DFT results

r²SCAN+rVV10 predicts that ZrReFe (Amm2) has a mean atomic volume of 16.1 Å3/atom.
r2SCAN meta-GGA gives LiTiCoSi (F-43m) a mean atomic volume of 11.6 Å3/atom.
r2SCAN meta-GGA gives Nd5S2Se2 (R-3m, No. 166) a mean atomic volume of 27.2 Å3/atom.
r²SCAN+rVV10 gives Bi8Ge7PtSe20 (Cm, No. 8) a mean atomic volume of 25.8 Å3/atom.
r2SCAN meta-GGA predicts that As2Cs2Pd (Cmcm, No. 63) has a mean atomic volume of 34.4 Å3/atom.
OFR2 gives L10 NiPt (P4/mmm, No. 123) a mean atomic volume of 12.9 Å3/atom.
HSE06 hybrid DFT gives CdCu2GeS2Se2 (C2, No. 5) a mean atomic volume of 21.7 Å3/atom.
r²SCANh predicts that PbMg15Zn8Se16S8 (P1) has a mean atomic volume of 24.2 Å3/atom.
r2SCAN meta-GGA predicts that IrNbSi (Pnma, No. 62) has a mean atomic volume of 14.8 Å3/atom. Experimentally, it has a volume of 14.76 Å³/atom (diffraction).
HSE06 hybrid DFT gives BrO2Ta (Cmcm, No. 63) a mean atomic volume of 18.9 Å3/atom.
r2SCAN meta-GGA gives BiNiSe (P2_13, No. 198) a mean atomic volume of 20.1 Å3/atom.
r²SCAN+rVV10 gives Ba8N8OV2 (P-1, No. 2) (ISPIN = 1) a mean atomic volume of 20.3 Å3/atom.
r²SCAN+rVV10 predicts that NaO8S2Sc (C2/m, No. 12) has a mean atomic volume of 12.7 Å3/atom.
r2SCAN meta-GGA predicts that Au2Ba (P6/mmm, No. 191) has a mean atomic volume of 28.4 Å3/atom. Experiment gives it a volume of 27.44 Å³/atom (diffraction).
r2SCAN meta-GGA gives BaAl2Te4 (P4/nbm) a mean atomic volume of 36.0 Å3/atom. In experiments on BaAl2Te4 (P4/nbm), the volume is 34.77 Å³/atom (diffraction).
r²SCAN+rVV10 predicts that Ag3Se4Te (Cmmm, No. 65) has a mean atomic volume of 21.8 Å3/atom.
r2SCAN meta-GGA gives Pd2S (Pnma, No. 62) a mean atomic volume of 16.0 Å3/atom.
r²SCAN+D4 predicts that PSe (Pbcn, No. 60) has a mean atomic volume of 24.1 Å3/atom.
r²SCAN+rVV10 predicts that GeTe2 (P-3m1, No. 164) has a mean atomic volume of 27.1 Å3/atom.
r²SCAN+rVV10 gives H2IPr (R-3m, No. 166) a mean atomic volume of 20.0 Å3/atom.
r²SCAN+U gives Mg7Ni16O32Sr (I-42m, No. 121) a mean atomic volume of 10.2 Å3/atom.
r2SCAN meta-GGA predicts that MgRh2Si (Fm-3m) has a mean atomic volume of 13.2 Å3/atom.
r2SCAN meta-GGA predicts that Pr2HgO2 (I4/mmm) has a mean atomic volume of 21.6 Å3/atom.
r2SCAN meta-GGA predicts that CuInMgTe3 (P-4, No. 81) has a mean atomic volume of 31.5 Å3/atom.
r2SCAN meta-GGA predicts that AsZnZr2 (P2_1/m, No. 11) has a mean atomic volume of 18.6 Å3/atom.
r²SCAN+U+rVV10 gives LiNiO2 (C2/m, No. 12) a mean atomic volume of 8.3 Å3/atom.
r²SCAN+rVV10 gives In2Mg5Se8 (P-3m1, No. 164) a mean atomic volume of 23.4 Å3/atom.
HSE06 hybrid DFT predicts that AlCd2CuS4 (I-42m, No. 121) has a mean atomic volume of 21.9 Å3/atom.
DFT (PBEsol) predicts that HgN2Ti3 (P6_3/mmc, No. 194) has a mean atomic volume of 12.3 Å3/atom.
r²SCAN+rVV10 gives As6Ca5Ga2 (Pbam, No. 55) a mean atomic volume of 23.6 Å3/atom. When it is measured, the volume is 23.90 Å³/atom (diffraction).
r2SCAN meta-GGA gives BeN2Ti4 (Cmcm, No. 63) a mean atomic volume of 11.6 Å3/atom.
r2SCAN meta-GGA gives AlB4Cr2V (Pmmm, No. 47) a mean atomic volume of 8.8 Å3/atom.